DFT results

Task: estimate the DFT (r2SCAN) result for Cu$_{2}$ZnSiSe$_{2}$S$_{2}$ (space group Fmm2) (temp. 600 K).
Answer: median mean free path of heat-carrying phonons 55 nm, median group velocity of heat-carrying phonons 2.5 km s⁻¹ and κ-weighted median phonon relaxation time 18 ps

Q: What does r2SCAN+rVV10 give for Ba$_{4}$As$_{2}$O (space group I4mm) (remark: has imaginary modes)?
A: The lowest phonon frequency ω$_{min}$ (imaginary shown as negative) is -14 cm⁻¹, the phonon cutoff frequency is 391 cm⁻¹ and the maximum ω$_{LO}$(Γ) is 302 cm⁻¹.

Task: estimate the DFT (r2SCAN) result for Bi$_{2}$WO$_{6}$ (BWO) (space group C2/m).
Answer: E$_{hull}$ 22 meV atom⁻¹, E$_{coh}$ per atom 5.11 eV atom⁻¹, density 9.31 g/cm3 and SOC-corrected formation energy -1.704 eV atom⁻¹
When Bi2WO6 (Pca21) is measured, the density is 9.5 g/cm³ and the formation enthalpy is -1441 kJ/mol (oxide-melt solution calorimetry).

Task: estimate the r2SCAN + SOC result for hole transport in Sr$_{2}$P$_{2}$TeO$_{9}$ (space group P$\bar{1}$) (remark: The holes are so heavy that they may hop rather than move in bands, which the calculation assumes).
Answer: Seebeck coefficient S at T = 300 K and doping concentration 1e+18 cm⁻³ 687 μV/K, Seebeck coefficient S at T = 300 K and doping concentration 1e+19 cm⁻³ 489 μV/K, Seebeck coefficient S at T = 300 K and doping concentration 1e+20 cm⁻³ 292 μV/K and Seebeck coefficient S at T = 300 K and doping concentration 1e+21 cm⁻³ 100 μV/K

Task: estimate the DFT (r2SCAN) result for Y$_{6}$NiSi$_{2}$S$_{14}$ (space group P3).
Answer: vibrational free energy at 50 K 42 meV atom⁻¹, vibrational free energy at 100 K 40 meV atom⁻¹, vibrational free energy at 200 K 25 meV atom⁻¹, vibrational free energy at 298 K 1 meV atom⁻¹, vibrational free energy at 600 K -113 meV atom⁻¹ and vibrational free energy at 1000 K -323 meV atom⁻¹

Q: What does HSE06 + SOC give for hole transport in Bi$_{3}$ScO$_{7}$ (space group C222$_{1}$)?
A: The maximum power factor divided by relaxation time at 300 K with a Seebeck coefficient magnitude of at least 100 μV/K is 5.2 ×10¹⁰ W/(m K² s).

Q: What does r2SCAN+rVV10 give for ZnGa$_{2}$TeSe$_{3}$ (space group P1) (temp. 600 K)?
A: The grain-interior phonon thermal conductivity parallel to a at 100 nm grain size is 2.1 W/mK, the lattice thermal conductivity κ$_{L}$ of an individual 100 nm crystallite along the b axis is 2.1 W/mK and the lattice contribution to the thermal conductivity along c within one grain of size 100 nm is 2.6 W/mK.

Task: estimate the DFT (r2SCAN) result for SrNi$_{2}$Al$_{9}$ (space group P6/mmm).
Answer: wavenumber shift per unit pressure of the highest-lying mode 7.9 cm-1/GPa, mode gamma of the highest-energy phonon 1.50, lowest mode gamma of vibrations at 50 cm-1 or higher 0.85 and bulk modulus B 88 GPa

Q: What does r2SCAN+U give for BaMn2(PO4)2 (space group R-3) (at 300 K)?
A: The ω at 50% κ$_{ph}$ accumulation is 59 cm⁻¹ and the ω at 90% κ$_{ph}$ accumulation is 263 cm⁻¹.

Q: What does r2SCAN+rVV10 give for PtCr$_{2}$O$_{8}$ (space group C2/m)?
A: The Cr–O nearest-neighbor distance is 1.56 Å and the Pt–O nearest-neighbor distance is 1.95 Å.

Q: What does r2SCAN + SOC give for CB electrons in CaAu$_{2}$(SO$_{4}$)$_{4}$ (space group C2/m) (remark: The electrons are so heavy that they may hop rather than move in bands, which the calculation assumes)?
A: The Seebeck coefficient S at T = 600 K and doping concentration 1e+18 cm⁻³ is -798 μV/K, the Seebeck coefficient S at T = 600 K and doping concentration 1e+19 cm⁻³ is -600 μV/K, the Seebeck coefficient S at T = 600 K and doping concentration 1e+20 cm⁻³ is -402 μV/K and the Seebeck coefficient S at T = 600 K and doping concentration 1e+21 cm⁻³ is -203 μV/K.

Q: What does r2SCAN and HSE06 give for Ba$_{7}$Bi(BO$_{3}$)$_{6}$ (space group R$\bar{3}$)?
A: The band center of the strongest IR absorption is 1132 cm⁻¹, the IR intensity of the most intense mode is 7691 km/mol, the total integrated IR intensity is 24061 km/mol and the largest ω$_{LO}$ among the polar modes is 1329 cm⁻¹.

Task: estimate the DFT (r2SCAN) result for Sr$_{3}$Ge$_{2}$B$_{6}$O$_{16}$ (space group P$\bar{1}$).
Answer: band center of the strongest IR absorption 868 cm⁻¹, IR intensity of the most intense mode 4168 km/mol, total integrated IR intensity 21357 km/mol and largest ω$_{LO}$ among the polar modes 1432 cm⁻¹

Task: estimate the r2SCAN+rVV10 result for Sr2SiTe2Se2 (space group P21/m) (remark: without LO-TO splitting).
Answer: maximum zone-center phonon frequency (no LO-TO splitting) 409 cm⁻¹

Task: estimate the r2SCAN + SOC result for electrons in Pb2ZrTiO6 (space group P4mm).
Answer: Seebeck coefficient S at T = 600 K and doping concentration 1e+18 cm⁻³ -597 μV/K, Seebeck coefficient S at T = 600 K and doping concentration 1e+19 cm⁻³ -404 μV/K, Seebeck coefficient S at T = 600 K and doping concentration 1e+20 cm⁻³ -242 μV/K and Seebeck coefficient S at T = 600 K and doping concentration 1e+21 cm⁻³ -108 μV/K

Task: estimate the DFT (r2SCAN) result for Rb$_{2}$KHoF$_{6}$ (space group P2$_{1}$/c).
Answer: root mean square displacement (RMSD) of Rb along the crystallographic a axis at 298 K 0.167 Å, rms displacement u$_{rms}$ of Rb along [010] at T = 298 K 0.161 Å, square root of the c-axis mean-square displacement (MSD) of Rb at 298 K 0.173 Å, root mean square displacement (RMSD) of K along the crystallographic a axis at 298 K 0.134 Å, rms displacement u$_{rms}$ of K along [010] at T = 298 K 0.127 Å and square root of the c-axis mean-square displacement (MSD) of K at 298 K 0.132 Å